[AM05] TiRh (P4/mmm): lattice constant a = 2.921 Å, c lattice constant = 3.373 Å [experiment: a = 4.173 Å (CuAu type)]
[r²SCANh] tetragonal Ag2 K1 P1 S4 (I-42m), r2SCAN-optimized structure: theoretical smallest direct band-gap energy Eg,dir = 2.71 eV
[r²SCAN+U] orthorhombic bixbyite manganese sesquioxide: formation energy from the elements = -2.02 eV/atom [experiment: formation enthalpy = -958 kJ/mol (orthorhombic)]
[RPBE, Reuss's bound, as under hydrostatic pressure] monoclinic potassium lead chloride (P2_1/c): incompressibility = 6 GPa
[DFT-LDA] delafossite palladium cobaltate: lattice constant a = 2.784 Å, c lattice constant = 17.456 Å [experiment: a = 2.83, c = 17.743 Å (delafossite)]
[r²SCAN0] tetragonal Ag2 K1 S4 Sb1 (I-42m), at the r2SCAN+rVV10 geometry: theoretical energy gap = 2.19 eV
[HSE06 hybrid DFT] hexagonal B1 Fe2 O12 P3 (P6_3/m): formation energy from the elements = -2.23 eV/atom
[r²SCAN+D3] triclinic silver dimolybdate (P-1): formation energy from the elements = -1.59 eV/atom
[LAK] zinc-blende aluminum phosphide (F-43m): C33 = 143 GPa, C44 = 72.3 GPa, C66 = 72.3 GPa
[PBE+D3] Ni2NbAl (Fm-3m): net spin moment = 0.00 Bohr magnetons per atom
[B3LYP] cubic As2 Cd4 I3 (Pa-3): theoretical smallest direct band-gap energy Eg,dir = 2.05 eV
[HSEsol] rhombohedral vanadium(III) chloride (R-3): volume per atom = 25.0 A^3/atom [experiment: volume = 22.62 Å³/atom (diffraction)]
[PET-OMATPES (a learned potential that was trained on r²SCAN), at its own relaxed structure and not DFT's] K2S (Fm-3m): volume per atom = 34.0 A^3/atom [experiment: volume = 33.65 Å³/atom (diffraction)]
[rVV10] witherite (BaCO3) (Pnma): volume per atom = 15.3 A^3/atom [experiment: volume = 15.23 Å³/atom (298 K, diffraction)]
[B3LYP] half-Heusler ZrCoSb (F-43m): volume per atom = 19.0 A^3/atom
[rVV10] Heusler Ni2MnSn (Fm-3m): lattice constant a = 6.081 Å [experiment: a = 6.059 Å (D0_3)]
[revPBE+D3] hedenbergite (CaFeSi2O6) (remark: of the electrons alone, at long wavelengths): refractive index n = 4.62, birefringence Δn = 5.62 [experiment: refractive index = 1.74 (hedenbergite, at 589 nm, mean refractive index), size of the birefringence = 0.025 (hedenbergite, single crystal, at 589 nm, natural mineral, gamma minus alpha)]
[revPBE+D3] tetragonal Ag5 Cs1 Te3 (P4_2/mnm): formation energy from the elements = -0.20 eV/atom
[r²SCAN+D4] hexagonal Co3 Nb1 (P6_3mc): volume per atom = 12.4 A^3/atom
[rev-vdW-DF2] orthorhombic Ba2 In1 Sm1 Te5 (Cmc2_1): lattice constant a = 4.573 Å, unit-cell parameter b = 20.262 Å, c lattice constant = 14.113 Å [experiment: a = 4.535, b = 20.151, c = 14.086 Å (153 K, diffraction, on the paper's own axes)]
[r²SCAN0] fcc palladium hydride: lattice constant a = 4.077 Å [experiment: a = 4.02 Å (diffraction)]
[HSE06 hybrid DFT] tetragonal In1 Na1 Te2 (I4/mcm): formation energy from the elements = -0.71 eV/atom
[r²SCANh] RbCoF3 (Pm-3m): volume per atom = 13.8 A^3/atom
[HSE06+D3] HoPO4 (I41/amd): G_iso = 71.3 GPa, orientation-averaged Young's modulus = 187 GPa, isotropic Poisson ratio ν = 0.311, C11 = 313 GPa, C12 = 33.1 GPa, C13 = 106 GPa [experiment: Young's modulus = 170 GPa (polycrystal, 98% dense), Poisson's ratio = 0.299 (polycrystal, 98% dense)]